Calculated properties

cubic Hf<sub>4</sub>AuS<sub>8</sub>(001) [F-43m, #216], 5.2 Å thick film / HSE06 / computed E<sub>gap</sub> 0.00 eV
scheelite-type scandium vanadate(001) [I4<sub>1</sub>/a, #88], 13.2 Å thick film / HISS / computed E<sub>gap</sub> 4.84 eV [experimental value: bulk ScVO4 (I41/amd): optical gap 3.49 eV (77 K, lowest band of the luminescence excitation spectrum)]
tetragonal ZrTaNi<sub>2</sub>Ge<sub>4</sub> [P4mm, #99] / PBEsol+DMFT / computed E<sub>gap</sub> 0.00 eV
TiTaC2 [P-3m1], (10-10) surface, 8.9 Å film / r²SCAN / computed E<sub>gap</sub> 0.00 eV
Pd7GaAs2 [I4/mmm] / HSE06 / computed E<sub>gap</sub> 0.00 eV
trigonal PtNiAgAl<sub>3</sub>(11-20) [P3m1, #156], 7.2 Å thick film / PBEsol / computed E<sub>gap</sub> 0.00 eV
MgPb3S2Se2 [R-3m], (10-10) surface, 3.6 Å film / HSE06 / computed E<sub>gap</sub> 0.83 eV
tetragonal BaO2 [I4/mmm], (100) surface, 9.4 Å film / HSE06 / computed E<sub>gap</sub> 2.70 eV
ordered Zr<sub>0.5</sub>Ti<sub>0.5</sub>Pd, film with its surfaces parallel to the (110) planes, thickness: approx. 13 Å, indexing: ordered cell, substitution: Pt for outermost Pd / HSE06 / computed E<sub>gap</sub> 0.00 eV
orthorhombic ordered Ag<sub>2</sub>Al<sub>0.5</sub>Ga<sub>0.5</sub> [Pmc2<sub>1</sub>, #26] / revTPSS / computed E<sub>gap</sub> 0.00 eV
orthorhombic V<sub>2</sub>WSi<sub>6</sub>(001) [C222, #21], 19.1 Å thick film / HSE06 / computed E<sub>gap</sub> 0.00 eV
monoclinic MgAl<sub>2</sub>Se<sub>3</sub>S [Cm, #8] / PBEsol / computed E<sub>gap</sub> 1.97 eV
Bi8O8Te3S [P4/mmm] / PBEsol / computed E<sub>gap</sub> 0.00 eV
monoclinic MgCd2STeSe [C2/c] / B1WC / computed E<sub>gap</sub> 0.79 eV
tetragonal CaNi<sub>2</sub>Ga<sub>2</sub> [I4/mmm, #139] / rMS-RPBEl / computed E<sub>gap</sub> 0.00 eV
tetragonal HfNb<sub>2</sub>Mo [P4/mmm, #123] / r2SCAN+SOC / computed E<sub>gap</sub> 0.00 eV
orthorhombic V<sub>5</sub>Re<sub>6</sub>Si [Cmmm, #65] / PBEsol / computed E<sub>gap</sub> 0.00 eV
orthorhombic YIrSi(010) [Pnma, #62], 6.3 Å thick film / HSEsol / computed E<sub>gap</sub> 0.00 eV [experimental value: bulk YIrSi (Pnma): band gap 0 eV (a metal, no gap)]
monoclinic ordered Ge<sub>0.8</sub>Si<sub>0.2</sub>(100) [C2/m, #12], film thickness: 17.2 Å, termination: H / HSE06@PBE / computed E<sub>gap</sub> 1.29 eV [experimental value: bulk Ge0.8Si0.2 (alloy, Fd-3m): band gap 0.86 eV (single crystal)]
Ru<sub>3</sub>Ir<sub>2</sub>NiAl<sub>2</sub>, film with its surfaces parallel to the (110) planes, ≈8-Å-thick layer, indices in the ordered crystal's lattice basis / HSE03 / computed E<sub>gap</sub> 0.00 eV
trigonal Ca<sub>3</sub>Mg<sub>4</sub>Y<sub>2</sub> [P-3m1, #164] / LDA / computed E<sub>gap</sub> 0.00 eV
tetragonal CaY<sub>8</sub>(110) [I4/mmm, #139], 15.0 Å thick film / HSE06 / computed E<sub>gap</sub> 0.00 eV
rhombohedral MgPb<sub>3</sub>S<sub>4</sub>(10-10) [R-3m, #166], 5.8 Å thick film / HSE06 / computed E<sub>gap</sub> 0.93 eV
monoclinic MoNbAs<sub>3</sub> [C2/m, #12] / PBEsol / computed E<sub>gap</sub> 0.00 eV